DFT results

Formula, Space group, System, Theory, Remark, Result, experimental value
CoLa4Te2(100) surface, I4/mmm, t_film = 7.3 Å, r2SCAN+rVV10, -, E_vac − E_F 2.74 eV, -
Ga7PdY2, P4mm, "neutral missing Ga atom (site 1 of 5), simulation box of 30 atoms", HSEsol, -, N(E) within ~0.4 eV of E_F 0.276 states/eV per atom, -
CoRhMnTi(110) surface, F-43m, t_film = 8.4 Å, PBEsol, -, computed energy gap 0.00 eV, -
2Ha-tantalum diselenide, -, "Sn replacing Ta, site fraction 1/8", r2SCAN+D3(BJ), -, cell parameter a 3.488 angstrom; length of lattice vector c 12.98 angstrom; mean distance between the dopant and its 6 nearest neighbours 2.722 angstrom; relative variation of the volume per atom 2.471 %, -
Cd2ZnSe3, Cmc21, -, PBEsol, -, computed E_g (direct) 0.670 eV, "Cd2ZnSe3 (alloy, P63mc): band gap 1.99 eV (295 K, photoluminescence)"
Bi4Sb2SeTe8, Cm, "2D sheet, 1L", r2SCAN+D3(BJ), -, cleavage energy 0.30 J/m2, -
Y6ScInN8, P2/m, "neutral In-on-Y antisite (site 3 of 4), 32-atom cell", HSE06, -, computed max. energy gap near E_F 1.764 eV; computed occupied-unoccupied gap 1.764 eV, -
HfTl2Se3(010) surface, P2_1/m, t_film = 5.9 Å, LDA, -, computed energy gap 1.43 eV, -
GaBP2, Pmc21, "neutral B vacancy, 32-atom cell, from the pure elements", HSE06, doubtful: it includes the strain energy of another functional's geometry, defect formation energy 3.52 eV, -
Mg2Al2S2Se3, P-3m1, "sheet, 1 layer", HSE06+D3, -, electron affinity (EA) 2.80 eV, -
Al2IrZr, Cmcm, -, SevenNet-l3i5 (machine-learned potential), -, bulk elastic modulus 140 GPa, -
FeSc4Te(001) surface, C2/c, t_film = 10.1 Å, r²SCAN, -, E_surf 1.35 J/m2, -